Within PBEsol+D3(BJ), NaAg2AlF6 (sodium silver aluminum fluoride) [No. 225] (remark: doubtful: it includes the strain energy of another functional's geometry) is found to have a formation energy from the elements of -2.25 eV per atom. Within optB88-vdW, Ca2LaTaO6 [R-3] (at 10 GPa) is found to have an average volume per atom of 13.6 A^3/atom. Within PBEsol, Ba2ZrSnO6 [Fm-3m] is found to have a theoretical VBM–CBM gap of 4.13 eV. Experimentally, BaZr0.5Sn0.5O3 (alloy, Pm-3m) has a band gap of 4.2 eV (UV-vis diffuse reflectance at room temperature). Within r²SCAN, GaB4As3PSb [No. 1] (-1.6% [100] uniaxial strain) is found to have a theoretical VBM–CBM gap of 1.05 eV. Within r²SCAN, iron digermanide (FeGe2) [No. 140] (+2.4% equibiaxial strain in (110)) is found to have a magnetization M of 0.61 μ_B/atom. Within Stillinger-Weber (force field), Cd2ZnHgTe4 (cadmium zinc mercury telluride) [No. 6] is found to have a polycrystalline shear wave velocity of 1.709 km/s and a Debye temperature from elastic constants of 178.7 K. Within r²SCAN, MgAl3 [I4/mmm] (on the lattice of VAl3) is found to have a mean nearest-neighbor separation of 2.648 angstrom and an average distance from the Mg site to its 12 nearest neighbors of 2.738 angstrom. Within HSE03, CsLi2BiBr6 (cesium lithium bismuth bromide) [No. 148] (+0.5% equibiaxial strain in (10-10)) is found to have a theoretical minimum direct band gap of 4.099 eV. Within r²SCAN, Ba6Sn2PbGe3 (barium tin lead germanide) [No. 5] is found to have a density of states N(E) averaged over approximately E_F ± 0.4 eV of 0.397 states/eV per atom, a Γ-point frequency of the computational cell's topmost phonon branch of 159.2 cm^-1 and a mixing energy relative to Ba2SnGe and Ba2PbGe in the Amm2 structure of -0.018 meV atom⁻¹. ZrTa3C4 (zirconium tantalum carbide) [No. 139] was studied in SevenNet-l3i5 (machine-learned potential), where its average volume per atom equals 11.7 A^3/atom. Within r²SCAN, Hf2ZrS6 [Cm] is found to have a mean bond length at the Zr site for 6-fold coordination of 2.563 angstrom and a mean bond length at the Hf site for 6-fold coordination of 2.540 angstrom. LuAs2P [Pm] was studied in TASK, where its theoretical VBM–CBM gap equals 0.00 eV. Ag2In2Se3S [No. 6] (+1% [010] uniaxial strain) was studied in PET-OMat-S (machine-learned potential) (remark: without LO-TO splitting), where its highest Γ-point phonon frequency equals 315 cm^-1. Li3ScBi2 intermetallic [No. 164] was studied in PBEsol, where its density of states N(E) averaged over approximately E_F ± 0.2 eV equals 0.170 states/eV per atom, its isotropic shear modulus μ (Hill approximation) equals 29.34 GPa, its polycrystalline Young's modulus (Hill) equals 71.65 GPa, its c11 equals 89.09 GPa, its c12 equals 19.68 GPa and its c13 equals 24.72 GPa. Cu4SeO [No. 215] was studied in HSE06, where its theoretical VBM–CBM gap equals 2.37 eV. Within SevenNet-0 (machine-learned potential), HfPd6Zn intermetallic [No. 123] (+1.5% equibiaxial strain in (001)) is found to have a strain-induced change in total energy of 2.849 meV atom⁻¹ and an average in-plane stress (σ_xx + σ_yy)/2 (tensile > 0) of 1.868 GPa. Within HSE06, WMo3N4 (tungsten molybdenum nitride) [No. 156] is found to have an average volume per atom of 11.5 A^3/atom. Within HSE06, InGa2Al2Sb5 (indium gallium aluminum antimonide) [No. 119] is found to have a theoretical VBM–CBM gap of 0.97 eV. Within LDA, ScZrRuRh intermetallic [No. 216] is found to have a formation energy from the elements of -0.81 eV per atom. Ba2PtGa [R3m] was studied in SevenNet-l3i5 (machine-learned potential), where its average volume per atom equals 40.4 A^3/atom. MgCdPb2N4 (magnesium cadmium lead nitride) [No. 82] was studied in PBEsol (remark: without LO-TO splitting), where its highest Γ-point phonon frequency equals 533 cm^-1. Ni2In-type MnCoGe was studied in RPA@PBEsol (remark: doubtful: it includes the strain energy of another functional's geometry), where its formation energy from the elements equals -0.17 eV per atom. BaPdZnIn intermetallic [No. 160] was studied in PET-MAD-S 1.6 (machine-learned potential), where its formation energy from the elements equals -0.54 eV per atom. Within PBEsol, rhombohedral lanthanum aluminate [No. 167] (strained +0.75% in shear between [1-100] and [11-20]) (remark: without LO-TO splitting) is found to have a highest Γ-point phonon frequency of 752 cm^-1. Within PBEsol, Nb2TaC3 (niobium tantalum carbide) [No. 71] (remark: without LO-TO splitting) is found to have a highest Γ-point phonon frequency of 638 cm^-1. Within HSE06, Zr3Ir6Fe2Co intermetallic [No. 12] (remark: doubtful: the cell isn't fully relaxed) is found to have a theoretical VBM–CBM gap of 0.00 eV. Within rSCAN, Ca2AuP (calcium gold phosphide) [No. 160] is found to have a theoretical minimum direct band gap of 0.761 eV. SiC [Imm2] was studied in MEAM (force field), where its average volume per atom equals 10.4 A^3/atom. Experiment gives SiC (R3m) a volume of 10.35 Å³/atom (diffraction). Nb2S5 (niobium sulfide) [No. 12] was studied in MACE-MPA-0 (machine-learned potential) (remark: doubtful: it relaxed to a cell whose proportions differ from the given one's by over 8%), where its average volume per atom equals 30.5 A^3/atom. Within PBEsol, BaBi2O6 (barium bismuth oxide) [No. 162] is found to have a ⟨ε_∞⟩ of 4.386, a κ_l,avg (300 K) of 3.548 W/mK, a 300 K lattice thermal conductivity (LTC) transverse to the c axis of 4.144 W/mK, a c-axis phonon thermal conductivity κ_ph at room temperature of 2.356 W/mK, an isotropic average of the lattice thermal conductivity tensor at room temperature in the absence of isotopic disorder of 3.553 W/mK and a long-wavelength refractive index n_∞ averaged over polarisation directions of 2.094. Within r²SCAN, Nb5W2 intermetallic [No. 166] is found to have a crystallographic density D_x of 11.41 g/cm3, a mean nearest-neighbor separation of 2.768 angstrom, an a-axis length of 4.614 angstrom, a cell length c of 19.71 angstrom and an average distance from the W site to its 8 nearest neighbors of 2.801 angstrom. Within PBEsol, LiBiTi2O6 (lithium bismuth titanium oxide) [No. 25] (remark: doubtful) is found to have an electron band mass of 1.23 m_e.